* ScAlBN3 in P3m1: MACE-MPA-0 (machine-learned potential) (remark: without LO-TO splitting) highest zone-center phonon frequency 986 cm-1
* AgCuIn2 in Pmm2: PET-MAD-S 1.6 (machine-learned potential) (remark: without LO-TO splitting) highest zone-center phonon frequency 173 cm-1
* ordered Si0.5Ge0.25Sn0.25 in R3m: PET-OMat-S (machine-learned potential) (remark: without LO-TO splitting) highest zone-center phonon frequency 422 cm-1
* BiAlPAs in Cc: PET-OMat-S (machine-learned potential) (remark: without LO-TO splitting) highest zone-center phonon frequency 398 cm-1
* YSc2Ga2N5 in Imm2, fixed YSc2In2N5 cell: LDA (remark: without LO-TO splitting) highest zone-center phonon frequency 605 cm-1
* B3V3N8 in P-6: PET-OMAD-S (machine-learned potential) (remark: without LO-TO splitting) highest zone-center phonon frequency 1027 cm-1
* In2GaAl2P5 in R3m: PET-MAD-S 1.6+D3(BJ) (machine-learned potential) (remark: without LO-TO splitting) highest zone-center phonon frequency 462 cm-1
* BaSc2ZrO6 in P4/mmm: SevenNet-0+D3(BJ) (machine-learned potential) (remark: without LO-TO splitting) highest zone-center phonon frequency 830 cm-1
* 4H-Cu in P6_3/mmc, +0.5% [11-20] uniaxial strain: GGA-PBEsol (remark: without LO-TO splitting) highest zone-center phonon frequency 270 cm-1
* Ge2Si in I-4m2: r²SCAN (remark: without LO-TO splitting) highest zone-center phonon frequency 408 cm-1
* LiAlSn2O6 in R3: GGA-PBEsol (remark: without LO-TO splitting) highest zone-center phonon frequency 679 cm-1
* B2 MgLi in Pm-3m: SevenNet-0 (machine-learned potential) (remark: without LO-TO splitting) highest zone-center phonon frequency 284 cm-1
* ordered PbS0.5Se0.5 in R-3m: PET-MAD-S 1.6 (machine-learned potential) (remark: without LO-TO splitting) highest zone-center phonon frequency 188 cm-1
* VTeSe, isolated sheet: LDA (remark: without LO-TO splitting) highest zone-center phonon frequency 331 cm-1
* ordered YSc0.5In0.5N2 in I4/mmm, +2% (110) biaxial strain: GGA-PBEsol (remark: without LO-TO splitting) highest zone-center phonon frequency 468 cm-1
* FeOCl-type TiNBr, +1.5% (001) biaxial strain: PBE+D3(BJ) (remark: without LO-TO splitting) highest zone-center phonon frequency 607 cm-1
* Pb2HfTiO6 in Pmm2, +0.5% biaxial strain in the (001) plane: PET-MAD-S 1.6 (machine-learned potential) (remark: without LO-TO splitting) highest zone-center phonon frequency 706 cm-1
* Ge3Si3N8 in R-3m: GGA-PBEsol (remark: without LO-TO splitting) highest zone-center phonon frequency 899 cm-1
* ordered Mo0.5W0.5S2 in P-6m2, +1% (0001) biaxial strain: LDA (remark: without LO-TO splitting) highest zone-center phonon frequency 468 cm-1
* Sr3CaPtO6 in R-3c: MACE-MPA-0 (machine-learned potential) (remark: without LO-TO splitting) highest zone-center phonon frequency 570 cm-1
* Sn3SeTe2 in P-3m1, pressure: 8 GPa: GGA-PBEsol (remark: without LO-TO splitting) highest zone-center phonon frequency 167 cm-1
* Pb2MgSeTe2 in P-3m1: GGA-PBE (remark: without LO-TO splitting) highest zone-center phonon frequency 198 cm-1
* ordered Cd0.625Hg0.375S0.5Se0.5 in R3m: PET-OMat-S (machine-learned potential) (remark: without LO-TO splitting) highest zone-center phonon frequency 270 cm-1
* rock-salt RbCl in Fm-3m: r²SCAN (remark: without LO-TO splitting) highest zone-center phonon frequency 118 cm-1; vs measured: RbCl (Fm-3m): highest zone-centre phonon = 118 cm⁻¹ (film, far-infrared transmission)